Relaxed structures from a DFT study of interstitial P in MgF2 (P42/mnm)

They can include metastable forms and reference structures, such as a clean host or a free molecule. Learned potentials proposed many of the starting structures, and made any amorphous part.

A periodic cell (F52Mg26P, charge +3), relaxed in r2SCAN with forces of up to 0.26 eV/Å left:
79
Lattice="9.2388 0 -3.0447 0 4.6194 -9.1341 4.6194 9.2388 0" pbc="T T T"
Mg 6.817 6.934 -10.691
F 10.034 8.194 -10.667
F 8.264 10.079 -10.693
Mg 11.439 11.41 -10.678
F 10.192 12.934 -10.717
F 8.116 5.388 -10.627
F 10.274 6.207 -9.431
F 3.475 7.78 -9.267
Mg 4.656 4.425 -9.201
Mg 9.06 4.39 -9.163
F 7.867 7.787 -9.212
Mg 4.618 9.425 -9.245
F 12.426 12.23 -9.173
F 7.916 12.313 -9.167
Mg 9.057 9.349 -9.056
F 10.539 10.569 -9.142
F 5.97 10.752 -9.148
F 5.781 6.176 -8.981
F 1.015 6.22 -8.861
F 8.302 5.43 -7.689
F 10.155 8.305 -7.695
F 5.627 3.686 -7.648
F 0.917 3.819 -7.646
F 3.679 5.214 -7.649
P 1.759 6.912 -7.629
Mg 7.149 6.946 -7.637
Mg 4.362 6.962 -7.636
F 5.575 8.428 -7.642
F 3.608 10.002 -7.634
Mg 11.522 11.458 -7.59
Mg 6.918 11.596 -7.628
F 8.204 10.088 -7.535
F 12.89 10.09 -7.545
F 5.783 6.188 -6.319
F 10.609 6.036 -6.175
F 3.271 3.133 -6.108
F 7.886 3.144 -6.11
Mg 4.674 4.435 -6.085
Mg 9.266 4.557 -6.147
F 7.873 7.799 -6.101
Mg 9.238 9.226 -6.066
F 10.578 10.644 -6.076
F 5.933 10.777 -6.133
F 3.471 7.788 -6.003
Mg 4.627 9.414 -6.022
F 0.955 3.757 -4.656
F 3.671 5.503 -4.683
F 8.192 5.509 -4.745
Mg 2.318 2.299 -4.611
Mg 6.924 2.279 -4.577
F 5.637 3.774 -4.569
Mg 11.454 6.866 -4.579
Mg 6.885 7.001 -4.595
F 10.148 8.316 -4.57
F 5.59 8.452 -4.568
F 8.261 10.089 -4.572
F 10.179 3.714 -4.533
F 12.913 10.115 -4.512
Mg 2.453 7.036 -4.449
F 3.3 3.235 -3.167
Mg 9.013 4.715 -3.209
F 5.93 1.431 -3.055
Mg 4.635 4.666 -3.109
F 10.519 5.928 -3.064
F 5.962 6.107 -3.093
F 7.866 7.787 -3.061
Mg 9.206 9.225 -3.07
F 1.391 1.49 -3.03
F 7.86 3.16 -3.036
F 12.416 7.622 -3.034
Mg 13.626 9.061 -3.047
Mg 4.659 9.279 -2.994
F 3.283 7.841 -2.936
Mg 2.454 2.415 -1.673
F 5.579 3.825 -1.555
F 3.623 5.496 -1.616
Mg 6.904 6.96 -1.559
F 3.645 0.847 -1.473
F 5.585 8.441 -1.442

A periodic cell (F128Mg64P, charge +3), relaxed in r2SCAN with forces of up to 0.12 eV/Å left:
193
Lattice="-9.2388 -9.2388 0 9.2388 -9.2388 0 0 -9.2388 12.1788" pbc="T T T"
Mg 0.029 -18.428 0.003
F 3.268 -15.226 0.048
F -3.251 -12.412 0.007
F 6.005 -12.417 0.005
F -1.412 -10.597 0.011
F 3.221 -10.624 0.004
Mg -4.642 -9.227 0.013
Mg 0.013 -13.861 0.065
Mg 4.642 -13.813 0.056
F -0.906 -17.537 1.503
Mg -2.314 -16.156 1.51
F 0.924 -14.763 1.535
F -3.679 -14.74 1.486
F -5.545 -12.932 1.483
F -0.926 -12.942 1.54
F 3.695 -12.934 1.542
Mg -6.936 -11.528 1.505
Mg -2.3 -11.511 1.522
Mg 2.304 -11.53 1.521
Mg 6.942 -11.512 1.502
F -8.312 -10.101 1.51
F -3.701 -10.111 1.515
F 0.926 -10.104 1.516
F 5.539 -10.113 1.511
F -5.552 -8.321 1.512
F -0.907 -8.299 1.521
F 3.684 -8.321 1.514
Mg -2.314 -6.918 1.519
Mg 2.309 -6.918 1.47
F -3.68 -5.503 1.54
F 0.923 -5.522 1.49
F -0.922 -3.702 1.484
Mg 2.311 -16.159 1.554
Mg -0.021 -18.445 3.036
F -1.396 -15.265 3.033
Mg -4.597 -13.811 2.969
Mg 4.622 -13.849 3.048
F -7.847 -12.456 3.032
F -3.236 -12.413 3.02
F 1.368 -12.435 3.032
F 5.989 -12.414 3.017
F -6.016 -10.621 3.02
F 7.829 -10.597 3.014
Mg -4.621 -9.221 3.037
Mg 0.027 -9.192 3.022
Mg 4.596 -9.228 3.013
F -3.202 -7.837 3.04
F 3.267 -5.983 2.975
Mg 0.013 -4.622 2.96
F 1.372 -17.055 3.057
F -3.279 -17.035 3.052
F 3.233 -15.259 3.055
Mg -0.01 -13.853 3.05
F -1.371 -10.6 3.066
F 3.221 -10.632 3.056
F 1.419 -7.766 3.087
F -1.35 -6.041 3.053
F 8.291 -12.897 4.395
F 0.893 -19.375 4.544
Mg -2.341 -16.134 4.525
F -3.694 -14.697 4.536
F -5.584 -12.943 4.497
Mg 2.303 -11.589 4.535
Mg -6.938 -11.501 4.522
Mg -2.329 -11.546 4.521
Mg 6.905 -11.512 4.505
F 5.558 -10.096 4.546
Mg -2.311 -6.931 4.538
Mg 2.442 -6.814 4.482
F -1.009 -17.593 4.605
F 3.705 -17.561 4.565
Mg 2.306 -16.157 4.571
F 5.553 -14.757 4.566
F 0.91 -14.747 4.567
F -0.947 -12.956 4.561
F 3.704 -12.956 4.567
F -3.697 -10.125 4.559
F 0.972 -10.099 4.566
F 3.649 -8.357 4.624
F -0.835 -8.304 4.648
F 0.943 -5.512 4.666
Mg 9.106 -13.631 5.904
F -5.766 -15.337 6.041
F -1.41 -15.277 6.041
Mg -4.631 -13.7 5.984
Mg -0.074 -9.459 6.033
F 1.387 -21.686 6.08
F -1.361 -19.954 6.075
Mg 0.007 -18.498 6.068
Mg 4.616 -18.467 6.075
F 1.364 -17.069 6.084
F 3.216 -15.257 6.093
F 7.844 -15.184 6.06
Mg -0.013 -13.852 6.069
Mg 4.61 -13.857 6.071
F 6.056 -12.465 6.065
F -3.256 -12.411 6.058
F 1.334 -12.422 6.081
F -6.003 -10.663 6.068
F -1.437 -10.724 6.093
F 3.208 -10.72 6.075
Mg 4.599 -9.399 6.052
F -3.179 -7.835 6.086
F -3.464 -16.926 6.271
F 1.307 -7.658 6.409
F -0.833 -22.254 7.603
Mg -2.295 -20.814 7.602
Mg 2.32 -20.749 7.601
F -3.67 -19.41 7.6
F 0.909 -19.392 7.602
F -5.626 -17.822 7.6
F -0.952 -17.642 7.603
F 3.709 -17.564 7.6
Mg 2.295 -16.166 7.602
Mg -4.919 -16.119 7.602
Mg -2.106 -16.13 7.603
Mg 6.842 -16.129 7.604
F -7.602 -14.815 7.6
F 0.864 -14.773 7.602
F -3.671 -14.671 7.6
F 5.533 -14.73 7.602
F -5.545 -12.971 7.602
F -0.983 -13.002 7.602
F 3.712 -12.953 7.602
Mg -2.37 -11.588 7.602
Mg 2.298 -11.608 7.601
F -3.705 -10.138 7.599
F 0.925 -10.123 7.601
F -0.903 -8.438 7.602
P 0.613 -6.792 7.605
F -7.922 -16.899 8.794
F -3.467 -16.927 8.928
F -3.182 -21.705 9.139
F 1.384 -21.686 9.123
F -1.362 -19.955 9.131
F 3.235 -19.903 9.134
Mg -4.639 -18.638 9.149
Mg 0.005 -18.499 9.136
Mg 4.615 -18.468 9.126
F 1.365 -17.072 9.119
F 6.058 -17.076 9.117
F 3.215 -15.253 9.111
Mg -0.013 -13.851 9.135
Mg 4.61 -13.856 9.133
F -3.256 -12.412 9.146
F 1.336 -12.423 9.123
F -1.437 -10.723 9.111
F 3.211 -10.723 9.128
F -5.766 -15.337 9.162
F -1.412 -15.276 9.164
F 7.834 -15.18 9.151
Mg -4.631 -13.7 9.22
Mg -0.074 -9.458 9.17
Mg -0.136 -22.872 9.301
F 0.942 -23.992 10.534
F 5.539 -19.366 10.642
F -5.587 -17.598 10.579
F -1.007 -17.591 10.603
F 3.704 -17.562 10.637
F 8.404 -17.542 10.556
Mg 2.304 -16.157 10.632
F 5.551 -14.755 10.639
F 0.906 -14.75 10.636
F -0.945 -12.953 10.642
F 3.702 -12.955 10.637
F 0.972 -10.096 10.636
F 3.652 -22.185 10.707
Mg -2.338 -20.748 10.698
Mg 2.299 -20.742 10.68
F 0.891 -19.376 10.659
F -3.684 -19.333 10.656
Mg 6.922 -16.171 10.668
Mg -6.797 -16.055 10.719
Mg -2.337 -16.13 10.684
F -3.693 -14.697 10.667
Mg 2.303 -11.586 10.668
Mg -2.329 -11.544 10.683
F -0.95 -22.134 10.811
F 1.421 -26.241 12.115
F -6.016 -19.871 12.149
F 1.37 -17.055 12.148
F 3.231 -15.256 12.147
F -1.368 -10.598 12.137
F -1.349 -24.519 12.153
F 1.393 -21.698 12.173
Mg 4.615 -18.462 12.168
Mg -0.021 -18.448 12.169
F 6.035 -17.078 12.168
F -3.275 -17.036 12.152
F -1.396 -15.264 12.176
Mg -0.008 -13.852 12.153
Mg 4.621 -13.847 12.157
F 1.369 -12.434 12.17

A periodic cell (F128Mg64P, charge +3), relaxed in r2SCAN with forces of up to 0.16 eV/Å left:
193
Lattice="-9.2388 -9.2388 0 9.2388 -9.2388 0 0 -9.2388 12.1788" pbc="T T T"
F -1.357 -15.283 0.022
F 1.379 -12.523 0.005
F 1.353 -7.852 0.007
F 3.212 -6.039 0.017
Mg 4.599 -4.634 -0.001
F 1.331 -3.179 0.007
F -1.433 -1.504 0.008
F -3.453 -7.69 0.187
F 1.095 -16.89 0.271
F -0.998 -17.653 1.521
Mg -2.377 -16.186 1.52
P 1.812 -16.176 1.518
F 0.833 -14.899 1.526
F -3.696 -14.75 1.517
F -5.551 -12.968 1.518
F -0.885 -13.015 1.519
F 3.655 -13.042 1.517
Mg -6.952 -11.59 1.517
Mg -2.287 -11.6 1.517
Mg 2.287 -11.559 1.518
Mg 6.879 -11.59 1.518
F -3.637 -10.173 1.516
F 0.898 -10.186 1.518
F 5.518 -10.163 1.518
F -8.306 -10.059 1.519
F -5.572 -8.636 1.514
F -0.945 -8.415 1.519
F 3.676 -8.371 1.517
Mg -4.842 -6.905 1.513
Mg -2.062 -6.889 1.518
Mg 2.292 -6.949 1.518
F 0.863 -5.547 1.518
F -3.668 -5.428 1.515
F -0.982 -3.776 1.517
F 1.108 -16.894 2.772
F -3.457 -7.691 2.835
F -3.234 -17.088 3.046
F -1.357 -15.285 3.017
Mg -4.635 -13.871 3.035
F -3.214 -12.458 3.05
F 1.376 -12.52 3.031
F -7.907 -12.416 3.029
F -6.013 -10.727 3.043
F -1.37 -10.712 3.047
F 3.22 -10.713 3.043
F 7.802 -10.743 3.03
Mg 4.593 -9.258 3.04
F 1.357 -7.846 3.029
F 3.216 -6.038 3.018
Mg -0.16 -18.629 3.052
F 3.461 -15.314 3.141
Mg 4.616 -13.68 3.15
F 5.992 -12.413 3.059
Mg -4.59 -9.443 3.085
Mg 0.007 -9.278 3.051
F -1.404 -6.037 3.088
Mg -0.002 -4.611 3.05
Mg -0.133 -13.757 3.169
F 0.948 -19.314 4.505
F -0.894 -17.574 4.522
F 3.665 -17.602 4.485
F -3.681 -14.754 4.538
F 0.972 -14.787 4.494
F -5.548 -12.96 4.542
F -1.005 -8.358 4.514
F 3.679 -8.357 4.546
Mg 2.303 -6.932 4.531
F 0.915 -5.513 4.549
Mg -2.327 -16.183 4.562
F 5.548 -14.702 4.587
F 3.655 -12.957 4.645
F 8.294 -12.967 4.56
Mg -6.952 -11.576 4.572
Mg 6.917 -11.552 4.603
Mg -2.313 -11.549 4.601
Mg 2.279 -11.537 4.595
F 0.89 -10.156 4.568
F 5.527 -10.154 4.555
F -3.659 -10.113 4.601
Mg -2.323 -6.889 4.613
Mg 2.459 -16.07 4.734
F -0.943 -12.956 4.672
F -6.001 -15.27 6.036
F 1.364 -7.828 6.039
F 1.364 -21.672 6.077
F -1.371 -19.869 6.067
Mg 0.015 -18.458 6.093
Mg 4.608 -18.483 6.121
F -3.228 -17.082 6.072
F 1.424 -17.037 6.073
F 5.963 -17.04 6.072
F -1.355 -15.299 6.057
Mg -4.617 -13.854 6.054
Mg 0.01 -13.883 6.145
F 1.38 -12.472 6.096
F -3.24 -12.429 6.092
F 6.011 -12.43 6.103
F -6.026 -10.629 6.057
F -1.392 -10.629 6.093
F 3.21 -10.643 6.094
Mg -0.022 -9.223 6.081
Mg 4.607 -9.243 6.07
F -1.394 -6.032 6.105
Mg -0.005 -4.62 6.073
F 3.287 -15.236 6.21
Mg 4.648 -13.816 6.171
Mg -6.928 -16.173 7.52
F -0.923 -22.199 7.589
Mg -2.3 -20.772 7.609
Mg 2.302 -20.778 7.596
F -3.703 -19.371 7.595
F 0.921 -19.36 7.605
F -5.553 -17.577 7.596
F -0.92 -17.566 7.604
F 3.685 -17.581 7.617
Mg -2.316 -16.172 7.586
Mg 6.921 -16.169 7.63
F -8.311 -14.774 7.582
F 0.927 -14.778 7.631
F -3.671 -14.743 7.561
F -0.922 -12.961 7.624
F -5.535 -12.932 7.559
Mg -2.291 -11.527 7.606
Mg 2.296 -11.539 7.618
F -3.696 -10.128 7.618
F 0.924 -10.112 7.608
F -0.915 -8.317 7.611
Mg 2.304 -16.183 7.69
F 5.558 -14.748 7.652
F 3.693 -12.937 7.654
F -5.945 -15.23 9.001
Mg -4.58 -13.811 9.043
Mg 0.009 -23.121 9.069
F -3.248 -21.676 9.122
F 1.385 -21.715 9.117
F -1.399 -19.873 9.121
F 3.212 -19.883 9.12
Mg -4.636 -18.484 9.091
Mg -0.025 -18.47 9.133
Mg 4.61 -18.482 9.143
F 6.01 -17.08 9.142
F -7.809 -17.027 9.139
F -3.279 -17.044 9.142
F -1.393 -15.278 9.112
Mg -0.007 -13.863 9.141
F -3.22 -12.425 9.11
F 1.358 -12.432 9.136
F -1.363 -10.622 9.147
Mg 0.022 -9.208 9.122
F 1.362 -17.076 9.174
F 3.229 -15.278 9.176
F 7.879 -15.293 9.159
Mg 4.611 -13.86 9.161
F 3.208 -10.629 9.157
F -0.943 -22.194 10.542
Mg -6.775 -16.062 10.477
F 3.66 -22.194 10.568
Mg -2.32 -20.793 10.613
Mg 2.281 -20.778 10.619
F -3.666 -19.358 10.61
F 0.885 -19.404 10.646
Mg -2.327 -16.135 10.605
F -3.686 -14.7 10.625
Mg 2.281 -11.574 10.642
Mg -2.314 -11.548 10.61
F 0.972 -24.024 10.721
F 5.534 -19.388 10.659
F -5.576 -17.601 10.727
F -1.009 -17.606 10.699
F 3.679 -17.599 10.668
F 8.346 -17.568 10.693
Mg 2.298 -16.178 10.684
Mg 6.909 -16.181 10.654
F 0.912 -14.757 10.664
F 5.55 -14.758 10.676
F -0.943 -12.968 10.654
F 3.682 -12.964 10.672
F 0.95 -10.068 10.711
Mg -0.135 -22.992 12.047
Mg 4.621 -22.917 12.063
Mg -4.592 -18.683 12.126
F -5.773 -15.311 12.068
F -1.401 -15.28 12.127
F -3.216 -21.701 12.163
F 5.994 -21.648 12.152
F -6.015 -19.966 12.171
F -1.373 -19.956 12.167
F 3.222 -19.953 12.171
Mg 9.079 -18.623 12.165
Mg 0.003 -18.523 12.164
Mg 4.595 -18.497 12.174
F 6.007 -17.089 12.172
Mg -0.003 -13.854 12.163

A periodic cell (F52Mg26P, charge -2, atomic moments summing to 0.5 μB), relaxed in r2SCAN with forces of up to 0.24 eV/Å left:
79
Lattice="9.2388 0 -3.0447 0 4.6194 -9.1341 4.6194 9.2388 0" pbc="T T T"
F 8.359 5.494 -10.693
Mg 7.033 6.972 -10.653
F 10.165 8.329 -10.66
Mg 11.594 11.567 -10.654
F 10.495 13.173 -10.56
F 8.13 9.813 -10.47
Mg 4.583 4.553 -9.216
Mg 9.251 4.598 -9.172
F 1.379 5.966 -9.181
F 6.031 6.031 -9.159
F 10.603 6.033 -9.187
F 10.628 10.604 -9.189
F 7.947 7.69 -9.082
F 3.231 7.76 -9.112
Mg 4.579 9.14 -9.132
Mg 9.286 9.139 -9.083
F 12.569 12.342 -9.122
F 5.942 10.536 -9.017
F 7.798 12.371 -9.026
F 5.499 3.622 -7.707
Mg 2.28 6.887 -7.655
Mg 11.553 11.463 -7.672
F 3.663 5.447 -7.647
F 8.364 5.414 -7.632
Mg 6.951 6.801 -7.644
F 5.525 8.232 -7.641
F 10.218 8.277 -7.589
F 12.984 10.041 -7.633
F 3.69 10.068 -7.601
F 8.342 10.054 -7.59
Mg 6.922 11.457 -7.556
F 5.532 12.9 -7.628
F 7.725 3.219 -6.234
Mg 4.583 4.472 -6.16
F 5.964 5.862 -6.228
F 7.827 7.753 -6.215
F 10.679 10.606 -6.177
F 3.201 3.119 -6.096
Mg 9.393 4.338 -6.103
F 10.646 5.964 -6.103
F 3.179 7.771 -6.138
Mg 4.609 9.12 -6.122
F 6.006 10.517 -6.07
Mg 9.262 9.139 -6.04
F 1.084 3.788 -4.767
F 8.215 5.187 -4.771
Mg 7.03 2.303 -4.667
Mg 6.849 6.663 -4.693
F 5.394 8.035 -4.721
F 10.519 8.513 -4.683
F 8.578 10.345 -4.668
F 5.535 3.642 -4.61
F 3.675 5.403 -4.636
Mg 2.333 6.841 -4.586
Mg 11.577 6.891 -4.582
F 12.98 10.052 -4.623
Mg 2.234 2.146 -4.489
F 10.381 3.994 -4.309
F 6.543 9.818 -3.3
F 6.189 1.542 -3.069
F 3.21 3.133 -3.054
F 7.962 3.186 -3.094
Mg 4.565 4.497 -3.08
F 5.872 5.859 -3.058
P 8.242 7.592 -3.063
F 3.321 7.689 -3.096
Mg 4.752 9.1 -3.097
Mg 9.431 9.535 -3.054
Mg 9.155 4.784 -3.024
F 10.687 6.07 -2.985
F 12.543 7.748 -3.043
F 0.753 2.4 -2.886
F 3.819 1.087 -1.476
Mg 2.212 2.323 -1.549
F 5.552 3.67 -1.518
F 3.685 5.426 -1.52
F 5.462 8.165 -1.467
Mg 6.819 6.718 -1.427
Mg 4.622 9.178 -0.031

A periodic cell (F52Mg26P, atomic moments summing to 0.5 μB), relaxed in r2SCAN with forces of up to 0.16 eV/Å left:
79
Lattice="9.2388 0 -3.0447 0 4.6194 -9.1341 4.6194 9.2388 0" pbc="T T T"
Mg 13.707 13.727 -12.143
F 7.843 5.152 -10.654
Mg 6.922 6.895 -10.686
F 10.324 8.754 -10.669
F 8.276 10.155 -10.68
Mg 11.464 11.448 -10.665
F 10.12 12.905 -10.696
F 3.354 7.942 -9.436
Mg 4.682 9.367 -9.265
Mg 9.089 4.493 -9.181
Mg 4.686 4.596 -9.179
F 5.97 6.091 -9.161
Mg 9.232 9.263 -9.152
F 7.863 7.805 -9.149
F 6.098 10.621 -9.148
F 10.565 10.694 -9.065
F 12.444 12.269 -9.131
F 7.83 12.521 -9.138
F 10.456 5.947 -8.755
P 1.275 6.134 -7.701
F 5.579 3.702 -7.624
F 8.195 5.41 -7.628
F 4.039 5.612 -7.62
Mg 6.921 6.895 -7.632
Mg 3.305 7.398 -7.644
F 5.309 8.206 -7.624
F 10.157 8.365 -7.613
F 3.658 10.002 -7.631
F 8.315 10.154 -7.629
Mg 11.54 11.521 -7.573
Mg 6.963 11.571 -7.642
F 5.34 12.641 -7.612
Mg 11.558 6.955 -7.546
F 12.972 10.177 -7.535
F 7.82 7.858 -6.15
F 7.853 3.182 -6.058
F 3.227 3.274 -6.143
Mg 4.698 4.603 -6.09
Mg 9.224 4.603 -6.126
F 6.046 6.047 -6.063
F 10.606 6.02 -6.087
Mg 9.229 9.253 -6.113
F 6.098 10.606 -6.132
F 10.602 10.658 -6.077
Mg 4.671 9.359 -5.989
F 3.327 7.939 -5.853
Mg 2.327 2.335 -4.63
Mg 6.935 2.29 -4.562
F 0.851 3.635 -4.6
F 5.585 3.731 -4.582
F 10.178 3.742 -4.615
F 3.732 5.548 -4.613
F 8.309 5.521 -4.601
Mg 11.511 6.928 -4.6
Mg 6.959 6.958 -4.579
F 10.136 8.35 -4.599
F 8.319 10.157 -4.602
F 5.589 8.38 -4.541
F 12.831 10.038 -4.55
F 3.259 3.259 -3.157
F 1.425 1.405 -3.129
F 5.937 1.468 -3.084
Mg 9.239 4.638 -3.075
Mg 4.661 4.653 -3.103
F 6.037 6.055 -3.079
F 10.56 6.074 -3.132
F 12.435 7.661 -3.057
F 7.848 7.866 -3.061
Mg 9.242 9.253 -3.074
F 7.915 3.153 -3.039
F 3.222 7.847 -3.027
Mg 4.642 9.235 -2.994
Mg 2.358 2.358 -1.676
F 5.619 3.784 -1.586
F 3.735 5.579 -1.62
F 3.737 0.925 -1.548
Mg 6.947 6.961 -1.549
F 5.47 8.242 -1.505
F 1.278 1.302 -0.499

A periodic cell (F128Mg64P, charge +5), relaxed in r2SCAN:
193
Lattice="-9.2388 -9.2388 0 9.2388 -9.2388 0 0 -9.2388 12.1788" pbc="T T T"
F 1.306 -17.131 0
F 1.681 -12.626 0.002
F -3.223 -12.477 0.001
Mg -0.042 -11.958 0.001
F -1.473 -10.671 0.002
F -6.007 -10.635 0.001
F 3.204 -10.595 0.003
F 7.571 -10.488 0.001
Mg -4.523 -9.312 0.002
Mg 4.587 -9.206 0.001
Mg -0.018 -9.099 0.002
F -3.15 -7.913 0.002
F 1.443 -7.853 0.003
F -6.073 -6.084 0.003
F -1.432 -6.017 0.002
F 3.163 -5.961 0.002
Mg 0.034 -4.773 0.001
Mg -4.574 -4.667 0.002
Mg 4.534 -4.561 0.002
F -3.19 -3.278 0.002
F 1.483 -3.201 0.001
Mg 0.057 -1.91 0.001
F -0.694 -17.09 1.137
F 0.699 -15.257 1.14
F 0.757 -10.443 1.331
F -0.745 -3.433 1.335
F -3.778 -14.71 1.497
F 3.827 -12.967 1.535
F -0.87 -12.856 1.501
Mg 2.47 -11.593 1.547
Mg 6.78 -11.518 1.546
F -8.358 -10.252 1.501
F 5.427 -10.14 1.534
F -5.451 -8.403 1.498
F -0.876 -8.342 1.544
F 3.789 -8.236 1.525
Mg -2.308 -6.955 1.54
Mg 2.32 -6.917 1.541
F -3.776 -5.635 1.524
F 0.888 -5.531 1.544
F -5.483 -12.911 1.562
Mg -2.455 -11.597 1.613
Mg -6.772 -11.512 1.614
F -3.748 -10.202 1.563
Mg 2.628 -16.205 1.659
Mg -2.619 -16.148 1.658
F 1.441 -17.101 2.942
F -1.433 -15.247 2.94
F 1.429 -12.562 2.956
F 6.095 -12.502 3.043
F -7.79 -12.44 3.039
F -1.439 -10.667 3.039
F 3.155 -10.609 3.043
F 7.819 -10.548 2.956
F -3.187 -7.861 3.046
F 1.43 -7.933 2.992
F 3.198 -6.01 3.046
F -1.421 -5.936 2.991
Mg 0.139 -18.601 3.122
F -3.179 -17.17 3.114
F 3.19 -15.18 3.112
Mg -4.655 -13.866 3.109
Mg 4.688 -13.868 3.09
Mg -0.13 -13.748 3.122
F -3.214 -12.523 3.118
F -6.015 -10.585 3.119
Mg -0.018 -9.291 3.06
Mg -4.572 -9.244 3.11
Mg 4.562 -9.242 3.09
Mg 0.026 -4.575 3.056
F -0.821 -17.555 4.496
F 0.831 -14.792 4.496
F 3.745 -12.936 4.547
F 8.372 -12.884 4.536
F 0.876 -10.221 4.537
F 5.502 -10.173 4.548
F -0.883 -8.321 4.542
F 0.891 -5.547 4.539
F 0.939 -19.438 4.635
F 3.705 -17.525 4.555
Mg -2.268 -16.196 4.624
Mg 2.278 -16.15 4.624
F -3.695 -14.82 4.555
F 5.541 -14.805 4.577
F -5.509 -12.948 4.599
F -0.93 -12.909 4.634
Mg -6.896 -11.578 4.633
Mg 2.311 -11.586 4.565
Mg -2.333 -11.531 4.633
Mg 6.937 -11.522 4.566
F -3.718 -10.158 4.601
F 3.707 -8.302 4.577
Mg -2.277 -6.925 4.556
Mg 2.286 -6.941 4.555
F 3.214 -19.868 6.127
F -1.417 -19.832 6.063
Mg 0.004 -18.482 6.121
Mg 4.612 -18.465 6.101
F -3.174 -17.113 6.107
F 1.386 -17.086 6.103
F -1.376 -15.26 6.103
F -6.056 -15.232 6.075
F 3.183 -15.232 6.108
Mg -4.603 -13.88 6.101
Mg 0.006 -13.864 6.122
Mg 4.636 -13.879 6.081
F -7.811 -12.514 6.12
F -3.204 -12.479 6.128
F 1.426 -12.514 6.062
F 6.035 -12.479 6.054
F -1.417 -10.594 6.12
F 3.213 -10.629 6.054
Mg 0.003 -9.243 6.062
Mg 4.611 -9.227 6.081
F -3.174 -7.873 6.075
F 1.386 -7.848 6.079
F -1.376 -6.02 6.079
Mg 0.007 -4.625 6.06
F -0.929 -22.145 7.546
Mg -2.334 -20.77 7.55
Mg 2.342 -11.577 7.549
F 0.939 -10.198 7.547
Mg 2.314 -20.823 7.617
F 0.877 -19.459 7.646
F -3.721 -19.399 7.582
F -0.883 -17.56 7.641
F -5.533 -17.525 7.627
F 3.709 -17.54 7.606
Mg -6.961 -16.151 7.559
Mg -2.277 -16.165 7.627
Mg 2.286 -16.18 7.627
Mg 6.97 -16.196 7.558
F -3.698 -14.805 7.605
F 0.891 -14.786 7.643
F 5.543 -14.82 7.627
F -5.493 -12.935 7.635
F -0.869 -12.887 7.646
F 3.729 -12.947 7.584
Mg -2.303 -11.522 7.617
F -3.734 -10.17 7.635
F -8.407 -14.791 7.686
F -0.822 -8.316 7.687
Mg -0.126 -22.982 9.058
F -3.214 -21.762 9.064
F -1.438 -19.906 9.143
F 3.158 -19.847 9.139
Mg -4.573 -18.482 9.072
Mg -0.018 -18.529 9.122
Mg 4.563 -18.478 9.094
F 6.062 -17.166 9.074
F -3.187 -17.1 9.136
F -6.05 -15.179 9.07
F 3.198 -15.248 9.137
Mg -4.552 -13.867 9.093
Mg 4.584 -13.866 9.072
Mg 0.024 -13.814 9.126
F -3.145 -12.502 9.14
F 1.447 -12.44 9.142
F 3.221 -10.583 9.064
Mg 0.139 -9.362 9.061
F 1.432 -21.798 9.225
F 1.429 -17.171 9.191
F -7.795 -17.103 9.24
F -1.421 -15.177 9.192
F 7.809 -15.243 9.238
F -1.419 -10.549 9.226
Mg -6.611 -16.204 10.523
Mg 6.628 -16.138 10.523
F 3.827 -22.206 10.649
Mg -2.455 -20.836 10.569
Mg 2.472 -20.829 10.636
F -3.748 -19.441 10.619
F 5.424 -19.382 10.648
F -0.875 -17.58 10.639
Mg -2.308 -16.194 10.643
Mg 2.319 -16.155 10.642
F 0.888 -14.769 10.637
F 3.756 -12.911 10.62
Mg -2.459 -11.518 10.636
Mg 2.467 -11.513 10.567
F -0.868 -22.094 10.68
F -5.45 -17.64 10.686
F 3.783 -17.48 10.658
F -3.777 -14.874 10.659
F 5.462 -14.707 10.684
F 0.881 -10.252 10.681
F -0.745 -12.673 10.846
F 0.757 -19.682 10.852
F 0.704 -24.499 11.035
F 8.55 -17.093 11.037
P 0.006 -25.412 12.177
F -1.298 -24.458 12.172
F 6.085 -17.028 12.177
